* Bi2 Ca1 Mn1 (P4/nmm), +3.6% biaxial strain parallel to (100): MACE-MPA-0 (machine-learned potential) strain energy 13.48 meV per atom, half-trace of the in-plane stress tensor (compression negative) 1.981 GPa
* Ni1 Si2 Ti1 (P4/mmm): DFT (PBE) mean atomic volume 13 Å3/atom
* DyTiSi (P4/nmm): DFT (PBE) density 6.338 g/cm^3, mean nearest-neighbour (NN) spacing 2.789 angstrom, lattice parameter along the a axis 4.059 angstrom, unit-cell edge length c 7.584 angstrom, mean Dy-site bond distance (CN = 9) 3.162 angstrom; vs experiment: a = 4.025 Å (powder X-ray diffraction)
* In1 N6 Sc4 Y1 (Cm), -4.5% uniaxial deformation along [010]: PET-OMAD-S+D3(BJ) (machine-learned potential) strain energy 29.35 meV per atom, uniaxial normal stress (compression negative) -19.12 GPa
* C4 Ru1 Sc3 (Immm): DFT (PBE) density 5.090 g/cm^3, mean nearest-neighbour (NN) spacing 1.884 angstrom, lattice parameter along the a axis 3.323 angstrom, cell length b 4.498 angstrom, unit-cell edge length c 12.40 angstrom, mean Ru-site bond distance (CN = 4) 2.214 angstrom; vs experiment: a = 3.311, b = 4.489, c = 12.385 Å (293 K, X-ray diffraction, on the paper's own axes)
* BaSrTi2O6 (BST50) (Cm), +4.5% biaxial strain parallel to (001): PET-OMat-S (machine-learned potential) mean atomic volume 14 Å3/atom
* α-cesium lead triiodide (Pm-3m), under an applied pressure of 2 GPa: PBEsol+D3 mean atomic volume 44 Å3/atom; vs experiment: CsPbI3 (Pnma) at ambient pressure: volume 44.39 Å³/atom (293 K, diffraction)
* Ba1 Hf1 O6 Sc2 (R32): DFT (PBE) (remark: doubtful) harmonic mean of the directional hole effective masses 0.971 mₑ
* I2 Mo1 P2 W1 (Pmc21), -4.5% biaxial strain parallel to (010): r2SCAN meta-GGA density of states within about 0.4 eV of the Fermi energy 0.525 states/eV per atom
* CdSnO3 (C2/m), -2.4% uniaxial strain along [010]: DFT (PBE) CBM effective mass 0.19 mₑ
* L10 TiGa (P4/mmm): WC K_0 124 GPa
* B1 In1 N1 P1 (P3m1), under an applied pressure of 8 GPa: PBE+D3 mean atomic volume 13 Å3/atom
* N1 Sb1 Ti1 Zn1 (P3m1): DFT (PBE) E_form -0.2 eV per atom
* YInGa2O6 (Cm): SevenNet-l3i5 (machine-learned potential) shear modulus (VRH average) 51.86 GPa, isotropic Young's modulus in the Voigt–Reuss–Hill (VRH) scheme 134.2 GPa, ν_VRH 0.294, longitudinal sound velocity v_l (polycrystalline) 5.587 km/s, isotropic aggregate V_S 3.018 km/s, θ_D from elastic constants 428.6 K
* Ca2OS (P-4m2): rev-vdW-DF2 density 3.054 g/cm^3, mean nearest-neighbour (NN) spacing 2.641 angstrom, lattice parameter along the a axis 4.585 angstrom, unit-cell edge length c 3.316 angstrom, mean Ca-site bond distance (CN = 4) 2.641 angstrom
* B2 ruthenium aluminide: r2SCAN meta-GGA (remark: without LO-TO splitting) ω_max(Γ) 326 cm^-1
* Mo1 Ru1 Ta1 W1 (F-43m): PW91 calculated bandgap 0.0 eV
* Co1 Ti1 (Pm-3m), under an applied pressure of 6 GPa: revPBE density of states within about 0.2 eV of the Fermi energy 1.432 states/eV per atom
* Ge1 Hf2 Si3 Ti2 (Pm): DFT (PBEsol) lattice parameter along the a axis 5.136 angstrom, cell length b 3.663 angstrom, unit-cell edge length c 7.241 angstrom, density 7.938 g/cm^3, mean nearest-neighbour (NN) spacing 2.521 angstrom, β (conventional cell) 110.6 degrees
* Mo1 S1 Te1 (Cm), +4.5% uniaxial deformation along [001]: DFT-LDA mean atomic volume 22 Å3/atom
* In2Si2O7 (indium disilicate) (C2/m): DFT (PBEsol) (remark: doubtful) harmonic mean of the directional hole effective masses 1.959 mₑ
* As2 Ga3 Sb1 (Cm): SevenNet-l3i5 (machine-learned potential) E_form -0.3 eV per atom
* Ti2CoAl (P4/mmm): DFT (PBE) E_form -0.4 eV per atom
* H3 Hf1 Mg1 (Cmcm): DFT (PBEsol) calculated bandgap 0.0 eV
* Zr2AlC MAX phase (P63/mmc): DFT-LDA (remark: doubtful: it includes the strain energy of another functional's geometry) E_form -0.7 eV per atom
* cubic perovskite CsCaBr3 (Pm-3m): DFT (PBE) density 3.567 g/cm^3, mean nearest-neighbour (NN) spacing 3.124 angstrom, lattice parameter along the a axis 5.770 angstrom, mean Ca-site bond distance (CN = 6) 2.885 angstrom; vs experiment: a = 5.69 Å; CsCaBr3 (Pm-3m): density 3.72 g/cm³ (Eu2+-doped)
* Al1 B5 N6 (P-62m), +3% biaxial strain parallel to (0001): PBE+D3(BJ) lattice parameter along the a axis 4.664 angstrom, unit-cell edge length c 6.360 angstrom, density 2.288 g/cm^3, mean nearest-neighbour (NN) spacing 1.530 angstrom, minimum first-shell coordination distance d_min of B 1.453 angstrom, largest B–ligand distance in the first coordination shell 1.567 angstrom
* A-type Lu2O3 (P-3m1), +1.6% uniaxial strain along [0001]: DFT (PBE) mean atomic volume 13 Å3/atom; vs experiment: unstrained Lu2O3 (I213): volume 13.94 Å³/atom (diffraction)
* Co3 Fe5 (Im-3m), -0.8% biaxial strain parallel to (001): DFT (PBEsol) density 8.668 g/cm^3, mean nearest-neighbour (NN) spacing 2.421 angstrom, minimum first-shell coordination distance d_min of Fe 2.421 angstrom, largest Fe–ligand distance in the first coordination shell 2.421 angstrom, lattice strain Δd/d_0 of the (001) planes 0.877 %
* Pb1 Si6 Sn1 (R3m), -1% biaxial strain parallel to (0001): optB88-vdW mean atomic volume 24 Å3/atom
* h-boron nitride (P63/mmc), -1% uniaxial deformation along [1-100]: HSE06@PBE calculated minimum direct energy gap 4.878 eV; vs experiment: BN (hexagonal (layered), P63/mmc): smallest direct gap 6.42 eV (film, 300 K, photocurrent excitation spectroscopy)
* Ba2Co2In (C2): DFT (PBE) mean atomic volume 27 Å3/atom